formula; space group; case; theory; result; lab value
MnFeCo4Ga2; R-3m; R-3m order with 50% unlike pairs; BEEF-vdW; "density of states N(E) averaged over approximately EF ± 0.4 eV 0.611 states/eV per atom; spin polarisation near the Fermi level 12.77 %; maximum spin magnetic moment on a single atom 3.084 Bohr magnetons"; -
Co1 Ge2; I4/mcm, tetragonal; -; PBEsol; "ρ 8.347 g/cm^3; mean nearest-neighbor separation 2.481 Å; unit cell dimension a 5.693 Å; cell length c 5.013 Å; mean distance d_avg of the 10 nearest atoms from the Co site 2.486 Å"; Co1 Ge2 (face-centered orthorhombic): density = 7.5 g/cm³
Cd1 Cr1 Pt2; P4/mmm, tetragonal; -; PBEsol+DMFT; "largest local d moment surviving at long times in the paramagnet 3.464 Bohr magnetons; maximum short-time (τ = 0) d-shell moment 3.714 Bohr magnetons"; -
As2 Ba1 Mn1 O2 Sr1 Zn2; I4mm, tetragonal; -; HSE06; maximum spin magnetic moment on a single atom 4.460 Bohr magnetons; -
Ga2 Te5; Cmc2₁, orthorhombic; under uniaxial strain of +1.6% in the [100] direction, other dimensions fixed; GW (G₀W₀@r²SCAN); computed band gap 1.30 eV; Ga2 Te5 (I4/m): smallest direct gap = 1.36 eV (film, optical absorption corrected for scattering)
ordered Zn₀.₄Cd₀.₆S₀.₆Se₀.₄; R3m, rhombohedral; -; r²SCAN; formation energy from the elements -0.79 eV/atom; -
Cd1 Pb6 Se8 Sn1; P2/m, monoclinic; -; r²SCAN; formation energy from the elements -0.63 eV/atom; -
F6 Pd1 Zr1; R3̄, rhombohedral; 3 GPa; PBEsol; density of states N(E) averaged over approximately EF ± 0.2 eV 1.045 states/eV per atom; -
Ag2 Cl6 Pu1; C2/m, monoclinic; -; v2-sregTM; "hole conductivity effective mass (directional harmonic mean) 2.082 m_e; maximum spin magnetic moment on a single atom 4.139 Bohr magnetons"; -
C₃H₁₂GaN; R3m, rhombohedral; -; RS-DDH; computed minimum direct band gap 8.814 eV; -
Li7 O6 Ta1; R3, rhombohedral; ε_biax = -0.5% in the (101̄0) plane; PET-MAD-S 1.6+D3(BJ) (machine-learned potential); "elastic strain energy 0.259 meV/atom; average in-plane stress (σxx + σyy)/2 (tensile > 0) -1.005 GPa"; -
L12 Fe₃Al; -; -; LDA; magnetization M 1.52 μB/atom; Fe3Al (Fm-3m): saturation moment per atom = 1.3 μB
Pb1 Rb2 Te2; Ibam, orthorhombic; -; PBEsol; volume 45.5 Å³ per atom; -
Al1 Cu1 Ni1; Imma, orthorhombic; 4.5 GPa; PBEsol; volume 11.9 Å³ per atom; -
wurtzite ZnS; P63mc; started as wurtzite; LDA; volume 18.7 Å³ per atom; volume = 19.81 Å³/atom (diffraction)
HfSiO4; I41/amd; -; HSE06; volume 10.7 Å³ per atom; volume = 10.73 Å³/atom (diffraction)